DFT results

Co2Ag2CuRh in C2/m
functional: HSEsol
calculated band gap: 0.00 eV

ordered Mg0.5Zn0.5Se in Pmn2_1
functional: HSE06 hybrid DFT
calculated band gap: 2.92 eV

LiLaSe2 in R-3m
functional: HSE06 hybrid DFT
calculated band gap: 2.47 eV

W2NbS2Se2Te2 in P3m1
functional: HLE17
calculated band gap: 0.00 eV

Ti2InSi in P4/mmm, on the lattice of Ti2InGa
functional: HSE06 hybrid DFT
calculated band gap: 0.00 eV

Sr3Ta2O8 in R-3m, +2% strain applied along the [1-100] axis
functional: HSE06@PBE
remark: doubtful: the cells may differ in a second way, such as a distortion that only some of them made, so their differences needn't come from the stated change
calculated band gap: 5.72 eV

Zr4FeIr3 in I4/mmm
functional: rev-vdW-DF2
calculated band gap: 0.00 eV

InVO4 in Cmcm
functional: DD-r²SCANH
calculated band gap: 6.02 eV

LiZrCu4 in F-43m
functional: DFT (PBEsol)
calculated band gap: 0.00 eV

C6H4S4 in P2_1/c
functional: HSE06+D3
calculated band gap: 2.33 eV

Nb2MoSe4Te2 in P-6m2
functional: HSE06 hybrid DFT
calculated band gap: 0.00 eV

SrSnO3 in Imma, +2.4% strain applied along the [010] axis
functional: DFT (PBEsol)
calculated band gap: 1.73 eV
expt.: unstrained SrSnO3 (Pnma): band gap 4.1 eV

NiMoO4 in Cmcm, parallel magnetic moments
functional: HSE06 hybrid DFT
calculated band gap: 3.82 eV
expt.: NiMoO4 (C2/m): band gap 2.2 eV

TiAuNiGa in F-43m
functional: LDA (VWN)
calculated band gap: 0.00 eV

ordered Pt3In0.5Al0.5 in P4/mmm
functional: HSE06 hybrid DFT
calculated band gap: 0.00 eV

brookite (TiO2)
functional: DFT-LDA
calculated band gap: 2.21 eV
expt.: band gap 3.13 eV (brookite)